Calculated properties

Formula	Symmetry	System	Method	Remark	Result	experiment
Cu1 N1 O3	R-3c	-	r²SCAN+U+rVV10	-	density 4.15 g/cm³; energy above competing phases 112 meV/atom	-
Hf2TaC2Te	P63/mmc	-	DFT (r2SCAN)	-	bulk modulus 185 GPa	-
O8 Si3 Sr2 (001) surface	P2_1/c	-	DFT (r2SCAN)	-	ionization energy 4.1 eV	-
Fe3GaB2	P6/mmm	-	DFT (r2SCAN)	-	bulk modulus 137 GPa	-
Ba2 Ca1 O10 Si2 Sr3	Cmmm	-	hybrid DFT (HSE06)	-	formation energy -3.0 eV per atom	-
Pt4 V3	Amm2	-	DFT (r2SCAN)	-	shear modulus 103 GPa; Young's modulus 267 GPa	-
O6 Pb1 V2	Pbcn	-	DFT (r2SCAN)	-	volume 12 Å³ per atom	-
Ag1 B1 Ti1 (0001) surface	P-3m1	slab: large	the study of adsorption in BEEF-vdW (on RPBE's structures)	-	spread of the adsorption energy of CO over BEEF-vdW's ensemble 0.14 eV	-
Dy1 O4 Pa1	R-3m	-	DFT (r2SCAN)	-	shear modulus 97 GPa; Young's modulus 251 GPa	-
Cl1 In1 O1	R3m	fluorine at the oxygen position (F_O)	a hydrogen-like model (on r²SCAN+rVV10's band mass)	a hydrogen-like estimate	defect's donor level by HSE06, below the conduction-band bottom 0.05 eV; defect's deepest level by HSE06, from the nearer band edge 0.05 eV	-
O6 Ta1 Ti1 V1	P4_2nm	-	r²SCAN+U	-	density 6.38 g/cm³; energy above competing phases 4 meV/atom	-
InNHF	Pmn21	-	HSE06+D3	-	volume 11 Å³ per atom	-
As4 Fe5	I4/m	-	OFR2	-	density 7.53 g/cm³; states at Fermi level 0.39 per eV per atom	-
Hf3 S12 Sc4	C2/m	-	evGW0 from r²SCAN	-	least direct gap by evGW0 3.21 eV	-
VAl4	P21/m	-	DFT (r2SCAN)	-	shear modulus 89 GPa; Young's modulus 216 GPa	-
NaZr8TaC8Sb2	R-3m	-	DFT (r2SCAN)	-	bulk modulus 156 GPa	-
Mn18 Sc3 Sn19	P6/mmm	-	DFT (r2SCAN)	the magnetic order is undecided	magnetic moment 0.0 μB per atom	-
Pd1 Sn2 (111) surface	Fm-3m	-	DFT (r2SCAN)	-	surface energy 0.6 J/m²	-
Li2FeAlO4	I-4	-	r²SCAN+U	-	magnetic moment 0.0 μB per atom	-
Y2AlN3	Pnma	(013) surface	DFT (r2SCAN)	-	ionization energy 3.9 eV	-
P3 Rb1 Si11	P2/m	-	hybrid DFT (HSE06)	-	calculated least direct gap 1.21 eV	-
As2 O7 Zn2	P2_1/c	-	DFT (r2SCAN)	-	density 4.88 g/cm³; energy above competing phases 4 meV/atom; cohesive energy 4.07 eV/atom	-
As3 Sb1 Se6	P2_1/m	-	hybrid DFT (HSE06)	-	calculated least direct gap 1.08 eV	-
alpha-Mg2C3	-	-	HISS	-	calculated band gap by HISS 2.75 eV; calculated excess of the least direct gap over the band gap by HISS 1.13 eV	-
tetragonal scheelite BiVO4 (101) surface	-	-	DFT (r2SCAN)	-	ionization energy 6.3 eV	-
Ta15SnGeC14	P3m1	-	DFT (r2SCAN)	-	volume 12 Å³ per atom	-
ilmenite-type NiMnO3	-	-	hybrid DFT (HSE06)	-	calculated least direct gap 3.41 eV	NiMnO3 (rhombohedral, R-3): band gap = 2.2 eV (nanostructure, UV-visible absorption)
Ca1 N10 Nb4 Ti2	P2_1/m	-	DFT (r2SCAN)	-	formation energy -1.3 eV per atom	-
FeAsO4·H2O	C2/c	-	r²SCAN+U	-	volume 10 Å³ per atom	-
Cs1 Cu1 S4 Sc2 (001) surface	P2/m	-	r²SCAN+rVV10	-	surface energy 0.5 J/m²	-
Ca1 Hf2 O6 Sr1	R3	-	evGW0 from r²SCAN	-	least direct gap by evGW0 7.09 eV	-
NaNbN2	I-42d	-	hybrid DFT (HSE06)	-	calculated band gap 3.4 eV	-